DFT results

compound	space group	system	method	remark	result	measured
Au deposited at 350 K and 0.01 ML/s on Pd(100) under +2% strain	-	-	VASP (PBE)	-	on-terrace diffusion activation energy Ea 0.644 eV; log₁₀ of the nucleation density in islands/cm² 12.39; bare area fraction of the seed at θ = 1 ML 1.56 %; fraction of atoms incorporated into the seed layer by exchange 2.00 %	-
VV⁰ defect in cubic SiC with one tin atom in a back position at a strain of (−2, −0.5, −1.25)%	-	-	VASP (PBE)	-	longitudinal zero-field splitting 1673 MHz; transverse ZFS E 26.8 MHz	-
Cs2YbI2Br2	I4/mmm	-	the Hubbard-I limit (on PBEsol, with multiplets scaled to measurement)	-	valence of the f ion in the Hubbard-I limit 2	-
La3CNF2	No. 11	-	DFT (r2SCAN)	-	atomic volume 18.4 Å³/atom	-
LiLa2Rh2	No. 127	-	DFT (r2SCAN)	-	atomic volume 23.0 Å³/atom	-
CaAl2O4 (monocalcium aluminate)	No. 63	-	DFT (r2SCAN)	-	formation enthalpy -3.24 eV per atom	CaAl2O4 (orthorhombic): formation enthalpy -2326 kJ/mol
GdZnGa	No. 187	face: (0 0 1)	r2SCAN, with faces that a learned potential relaxed and DFT didn't	-	formation energy of a 5 nm nanoparticle from MLIP-relaxed slabs (no DFT relaxation) -0.387 eV per atom	-
CdI2-type FeBr2	P-3m1	-	r2SCAN+rVV10	-	total magnetic moment per atom 0.00 Bohr magnetons per atom	saturation moment per atom 1.416 μB (in a saturating field, 4.2 K, magnetization above the metamagnetic transition at 3.15 T)
AcAl11SiO17N2	No. 36	-	DFT (r2SCAN)	-	shallow-donor binding energy in the hydrogenic effective-mass approximation 56.76 meV; effective Bohr radius of a hydrogenic donor 11.3 Å; effective static dielectric constant seen by a point charge 11.2	-
half-Heusler TiPtSn(110) surface	No. 216	-	r2SCAN+rVV10	-	surface energy 2.09 J m⁻²	-
Ba2Bi2O5	No. 55	-	r2SCAN+rVV10	-	atomic volume 17.8 Å³/atom	-
Sr2ThP2	P-3m1	-	hybrid DFT (HSE06)	-	calculated VBM–CBM gap 0.00 eV	-
HfTe2 (hafnium ditelluride)	No. 186	-	r2SCAN+D4	-	total magnetic moment per atom 0.00 Bohr magnetons per atom	-
ScZr	P4/mmm	-	DFT (r2SCAN)	-	formation enthalpy 0.06 eV per atom	-
Ca3AlP3	No. 62	P vacancy	a hydrogen-like model (on r2SCAN's band mass)	a hydrogen-like estimate	donor ionisation energy EC − ED calculated with HSE06 0.02 eV	-
C15 LaNi2	Fd-3m	-	DFT (r2SCAN)	-	total magnetic moment per atom 0.00 Bohr magnetons per atom	-
BiHfF7	P42nm	-	DFT (r2SCAN)	-	formation enthalpy -3.39 eV per atom	-
+1.5%-strained surface with H-Si-O-Si-OH dimer units	-	-	DFT (PBE)	-	energy cost of strain and steric crowding -0.14 eV per dimer; ionization energy EI 4.50 eV	-
Ni2Cu2Al	No. 139	-	DFT (PBEsol)	-	atomic volume 11.3 Å³/atom	-
carbon in a 400 nm film of Ga18In18N36 with a doping density of 3×10^16 cm^-3	-	-	VASP (HSE06 on PBE+U geometries)	-	level position in the gap, Et − E_VBM 0.8991 eV; log10(τ_SRH) -8.78 s; OCV 1.13 V; log₁₀ Jd -11.1 A/cm²	-
RaZnOSe	Cmcm	-	DFT (r2SCAN)	-	formation enthalpy -1.91 eV per atom	-
HF with trifluoroacetic acid, 260 °C, 20000 Pa	-	-	B3LYP-D3(BJ) saddle energies with OrbMol vibrations in Eyring rates	the pressure is the additive's, beside 1,000 Pa of HF	fraction of the nitride etch rate due to the additive 0.98; log₁₀(nitride etch rate, nm/min) -1.07; log₁₀(selectivity for nitride) 4.41	-
Ge co-doped with Ga (10^20.41 cm⁻³) and Sn (10^20 cm⁻³) and grown at 750 °C	-	-	our DFT code (r2SCAN)	-	log₁₀ of the valence-band hole concentration in cm⁻³ 20.41; log10 dopant solubility [cm^-3] 20.85; thermodynamic supersaturation -0.298 eV	-
AgCuO2	No. 12	compare: structure	BEEF-vdW	relaxed again to an a axis 8% longer than its try's	energy of formation ΔEf at the BEEF-vdW level -0.351 eV per atom; BEEF-vdW ensemble standard deviation of the formation energy 0.169 eV per atom; standard deviation σ of ΔE vs. the lower-energy crystal structure in the trial report 42 meV per atom; ensemble probability of being more stable than the lower-energy structure reported in its trial 83 %	-